We ran PBEsol on CoSnCl5F (space group P1) and found that its polycrystalline longitudinal sound velocity is 3.977 km s⁻¹, its polycrystalline transverse sound velocity is 2.348 km s⁻¹ and its Debye temperature Θ_D from the average sound velocity is 281.4 K.
We ran PBEsol on K2LiP (space group R3m) (remark: doubtful) and found that its polycrystalline longitudinal sound velocity is 3.088 km s⁻¹, its polycrystalline transverse sound velocity is 1.888 km s⁻¹ and its Debye temperature Θ_D from the average sound velocity is 199.4 K.
When BaLa2O4 (space group Fd-3m) is calculated with MACE-MPA-0+D3(BJ) (machine-learned potential), the polycrystalline longitudinal sound velocity is 4.801 km s⁻¹, the polycrystalline transverse sound velocity is 2.242 km s⁻¹ and the Debye temperature Θ_D from the average sound velocity is 274.2 K.
When Zn2Cd2SSeTe2 (space group Fmm2) is calculated with PBEsol, the polycrystalline longitudinal sound velocity is 3.778 km s⁻¹, the polycrystalline transverse sound velocity is 1.881 km s⁻¹ and the Debye temperature Θ_D from the average sound velocity is 209.5 K.
We ran SevenNet-l3i5 (machine-learned potential) on ZrRuRhGa (space group F-43m) and found that its polycrystalline longitudinal sound velocity is 5.095 km s⁻¹, its polycrystalline transverse sound velocity is 1.921 km s⁻¹ and its Debye temperature Θ_D from the average sound velocity is 258.2 K.
When GaB2P3 (space group Imm2) is calculated with PBEsol, the polycrystalline longitudinal sound velocity is 8.630 km s⁻¹, the polycrystalline transverse sound velocity is 5.340 km s⁻¹ and the Debye temperature Θ_D from the average sound velocity is 728.0 K.
When TiFeIrZn (space group F-43m) is calculated with MACE-MPA-0 (machine-learned potential), the polycrystalline longitudinal sound velocity is 5.016 km s⁻¹, the polycrystalline transverse sound velocity is 2.505 km s⁻¹ and the Debye temperature Θ_D from the average sound velocity is 349.9 K.
When CsRbKBi (space group F-43m) is calculated with PET-MAD-S 1.6+D3(BJ) (machine-learned potential), the polycrystalline longitudinal sound velocity is 2.312 km s⁻¹, the polycrystalline transverse sound velocity is 1.340 km s⁻¹ and the Debye temperature Θ_D from the average sound velocity is 127.2 K.
We ran PBEsol on Mg2PbGeP2As2 (space group C2) and found that its polycrystalline longitudinal sound velocity is 4.398 km s⁻¹, its polycrystalline transverse sound velocity is 2.286 km s⁻¹ and its Debye temperature Θ_D from the average sound velocity is 259.4 K.
We ran MACE-MPA-0 (machine-learned potential) on MgY3C (space group Pm-3m) and found that its polycrystalline longitudinal sound velocity is 5.322 km s⁻¹, its polycrystalline transverse sound velocity is 3.072 km s⁻¹ and its Debye temperature Θ_D from the average sound velocity is 349.5 K.
We ran PBEsol on Li2CaMgBr5Cl (space group P1) and found that its polycrystalline longitudinal sound velocity is 3.646 km s⁻¹, its polycrystalline transverse sound velocity is 1.969 km s⁻¹ and its Debye temperature Θ_D from the average sound velocity is 225.0 K.
We ran PBEsol on MgAl2Se2S2 (space group P2) and found that its polycrystalline longitudinal sound velocity is 4.840 km s⁻¹, its polycrystalline transverse sound velocity is 2.583 km s⁻¹ and its Debye temperature Θ_D from the average sound velocity is 301.6 K.
We ran PBEsol on Sc2Ru3Al (space group Cmmm) and found that its polycrystalline longitudinal sound velocity is 5.828 km s⁻¹, its polycrystalline transverse sound velocity is 2.970 km s⁻¹ and its Debye temperature Θ_D from the average sound velocity is 402.0 K.
When BaSr3SSe3 (space group Pmmm) is calculated with PBEsol, the polycrystalline longitudinal sound velocity is 4.257 km s⁻¹, the polycrystalline transverse sound velocity is 2.477 km s⁻¹ and the Debye temperature Θ_D from the average sound velocity is 262.4 K.
When In2GaAlSb2P2 (space group P1) is calculated with PET-OMat-S+D3(BJ) (machine-learned potential), the polycrystalline longitudinal sound velocity is 4.482 km s⁻¹, the polycrystalline transverse sound velocity is 2.475 km s⁻¹ and the Debye temperature Θ_D from the average sound velocity is 274.5 K.
When PtPdIn (space group C2/m) is calculated with PBEsol, the polycrystalline longitudinal sound velocity is 4.239 km s⁻¹, the polycrystalline transverse sound velocity is 2.001 km s⁻¹ and the Debye temperature Θ_D from the average sound velocity is 264.5 K.
We ran PET-MAD-S 1.6 (machine-learned potential) on Ca2AgAs (space group Fm-3m) and found that its polycrystalline longitudinal sound velocity is 4.049 km s⁻¹, its polycrystalline transverse sound velocity is 2.251 km s⁻¹ and its Debye temperature Θ_D from the average sound velocity is 258.6 K.
When LaCo2Ag (space group P4/mmm) is calculated with PBEsol, the polycrystalline longitudinal sound velocity is 4.157 km s⁻¹, the polycrystalline transverse sound velocity is 2.096 km s⁻¹ and the Debye temperature Θ_D from the average sound velocity is 276.2 K.
When Sr2Ir (space group Fm-3m) is calculated with PET-OMAD-S (machine-learned potential), the polycrystalline longitudinal sound velocity is 3.188 km s⁻¹, the polycrystalline transverse sound velocity is 1.675 km s⁻¹ and the Debye temperature Θ_D from the average sound velocity is 179.3 K.
When Mn4Ni4BiSb3 (space group P-43m) is calculated with PET-OMat-S (machine-learned potential), the polycrystalline longitudinal sound velocity is 4.423 km s⁻¹, the polycrystalline transverse sound velocity is 2.428 km s⁻¹ and the Debye temperature Θ_D from the average sound velocity is 309.7 K.
When Na2VI3F (space group Immm) is calculated with PBEsol, the polycrystalline longitudinal sound velocity is 3.168 km s⁻¹, the polycrystalline transverse sound velocity is 1.566 km s⁻¹ and the Debye temperature Θ_D from the average sound velocity is 173.5 K.
We ran PBEsol on RbAuO2 (space group C2/m) and found that its polycrystalline longitudinal sound velocity is 3.074 km s⁻¹, its polycrystalline transverse sound velocity is 1.433 km s⁻¹ and its Debye temperature Θ_D from the average sound velocity is 182.4 K.
We ran HSE06 on MoWRh6 (space group P-6m2) and found that its polycrystalline longitudinal sound velocity is 6.166 km s⁻¹, its polycrystalline transverse sound velocity is 3.274 km s⁻¹ and its Debye temperature Θ_D from the average sound velocity is 454.3 K.
We ran PBEsol on Mo2B3 (space group Imm2) and found that its polycrystalline longitudinal sound velocity is 8.810 km s⁻¹, its polycrystalline transverse sound velocity is 5.287 km s⁻¹ and its Debye temperature Θ_D from the average sound velocity is 820.7 K.
When Ga2AlIn4P7 (space group Imm2) is calculated with PET-OMat-S (machine-learned potential), the polycrystalline longitudinal sound velocity is 5.259 km s⁻¹, the polycrystalline transverse sound velocity is 2.993 km s⁻¹ and the Debye temperature Θ_D from the average sound velocity is 344.1 K.
We ran PBEsol on V2AlC (space group R-3m) and found that its polycrystalline longitudinal sound velocity is 7.481 km s⁻¹, its polycrystalline transverse sound velocity is 3.923 km s⁻¹ and its Debye temperature Θ_D from the average sound velocity is 571.9 K. When V2AlC (P63/mmc) is measured, the longitudinal speed of sound is 7.989 km/s (polycrystal, ultrasonic speeds of sound), the transverse speed of sound is 4.913 km/s (polycrystal, ultrasonic speeds of sound) and the Debye temperature is 696 K (polycrystal, from elastic constants, ultrasonic speeds of sound).
When Mo6PtIr (space group Pm-3) is calculated with PET-OMAD-S (machine-learned potential), the polycrystalline longitudinal sound velocity is 5.520 km s⁻¹, the polycrystalline transverse sound velocity is 2.702 km s⁻¹ and the Debye temperature Θ_D from the average sound velocity is 365.2 K.
We ran r2SCAN on LaEuPo2 (space group P4/mmm) and found that its polycrystalline longitudinal sound velocity is 3.029 km s⁻¹, its polycrystalline transverse sound velocity is 1.703 km s⁻¹ and its Debye temperature Θ_D from the average sound velocity is 169.2 K.
When CoPt3Si8 (space group Pm-3m) is calculated with HSE06, the polycrystalline longitudinal sound velocity is 5.370 km s⁻¹, the polycrystalline transverse sound velocity is 2.218 km s⁻¹ and the Debye temperature Θ_D from the average sound velocity is 303.7 K.
When Ca2Mn4PbGe3 (space group Amm2) is calculated with PBEsol, the polycrystalline longitudinal sound velocity is 4.585 km s⁻¹, the polycrystalline transverse sound velocity is 2.502 km s⁻¹ and the Debye temperature Θ_D from the average sound velocity is 317.1 K.
When KTlSn2Br6 (space group R3) is calculated with vdW-DF-cx (remark: doubtful: it relaxed to a cell whose proportions differ from the given one's by over 8%), the polycrystalline longitudinal sound velocity is 2.196 km s⁻¹, the polycrystalline transverse sound velocity is 0.786 km s⁻¹ and the Debye temperature Θ_D from the average sound velocity is 80.30 K.
We ran PBEsol on Y2Si3 (space group Imm2) and found that its polycrystalline longitudinal sound velocity is 5.707 km s⁻¹, its polycrystalline transverse sound velocity is 3.077 km s⁻¹ and its Debye temperature Θ_D from the average sound velocity is 372.4 K.